{"formula": "BaCu4Te2", "sg": "Cmmm", "case": "(1 5 1) facet", "xc": "DFT-PBEsol", "work function [eV]": 3.66}
{"formula": "FeOs2GaAlSi3", "sg": "P-1", "xc": "DFT-r2SCAN", "shear modulus [GPa]": 122, "Young's modulus [GPa]": 305}
{"formula": "TiBeSi", "sg": "P63/mmc", "case": "spin-orbit: if heavy", "xc": "DFT-r2SCAN", "phonon-limited resistivity at 300 K along the best direction in r2SCAN, with any correction for spin-orbit coupling [μΩ cm]": 10.58, "ratio of the highest to the lowest resistivity by direction in r2SCAN, with any correction for spin-orbit coupling": 1.42, "phonon-limited resistivity at 77 K by Ziman's formula in r2SCAN, with any correction for spin-orbit coupling [μΩ cm]": 0.97, "rise of the phonon-limited resistivity with temperature at 300 K [% per K]": 0.436, "Drude lifetime of the electrons at 300 K in r2SCAN, with any correction for spin-orbit coupling [fs]": 32.7, "plasma energy in r2SCAN, with any correction for spin-orbit coupling [eV]": 3.37}
{"formula": "chalcopyrite copper indium ditelluride", "xc": "DFT-HSE06", "theoretical band gap [eV]": 1.03, "lab value": "band gap 0.95 eV"}
{"formula": "MgZnSb4", "sg": "P21/c", "xc": "DFT-HSE06", "theoretical band gap [eV]": 0.78}
{"formula": "Ca2CuNi2V3O12", "sg": "Iba2", "xc": "r2SCAN+U", "free path beyond which half of the heat is carried at 300 K by the Boltzmann equation in r2SCAN+U [nm]": 21.7, "share of the heat-carrying phonons' scattering that is by four-phonon collisions at 300 K by the Boltzmann equation in r2SCAN+U [%]": 10.0}
{"formula": "Cd2AsI", "sg": "I-42d", "xc": "DFT-r2SCAN", "volume [Å³ per atom]": 34.0}
{"formula": "NdCrGeO5", "sg": "Pbam", "xc": "DFT-r2SCAN", "volume [Å³ per atom]": 11.6}
{"formula": "cadmium(II) sulfide", "sg": "P63/mmc", "xc": "DFT-HSE06", "theoretical least direct gap [eV]": 2.35, "lab value": "CdS (P63mc): band gap 2.42 eV (bulk)"}
{"formula": "HgCd2Ga2As2Se2S", "sg": "Imm2", "xc": "DFT-r2SCAN", "net moment [μB per atom]": 0.00}
{"formula": "Hf2TiB6", "sg": "P6/mmm", "xc": "DFT-r2SCAN", "net moment [μB per atom]": 0.00}
{"formula": "Y3InO", "sg": "Pm-3m", "case": "spin-orbit: if heavy", "xc": "isotropic Eliashberg theory in r2SCAN", "superconducting temperature by isotropic Eliashberg theory in r2SCAN, with any correction for spin-orbit coupling [K]": 0.4}
{"formula": "CdZnSb3As", "sg": "P21/c", "xc": "AMSET without the carriers' screening of phonons (r2SCAN's bands fitted to HSE06's, with spin-orbit coupling)", "share of polar phonons in the pure crystal's scattering of electrons at 600 K [%]": 93, "ratio of the best axis's peak power factor with electrons at 600 K by AMSET to the worst axis's at that doping": 26.9, "peak power factor with electrons at 600 K by AMSET along the best axis [μW/(cm K²)]": 62.9, "conductivity with 10¹⁹ electrons per cm³ at 600 K by AMSET [S/cm]": 271, "mobility with 10¹⁹ electrons per cm³ at 600 K by AMSET [cm²/(V s)]": 169}
{"formula": "BaMg4Cd2", "sg": "P42/mnm", "xc": "DFT-r2SCAN", "density [g/cm³]": 4.05, "energy above competing phases [meV/atom]": 15, "cohesive energy [eV/atom]": 1.76, "states at Fermi level [per eV per atom]": 0.52}
{"formula": "Li2Ga3AlAs2Te4", "sg": "Cm", "xc": "DFT-r2SCAN", "electronic permittivity by r2SCAN": 7.57}
{"formula": "GeSb2O5", "sg": "Cmc21", "xc": "r2SCANh", "volume [Å³ per atom]": 14.4}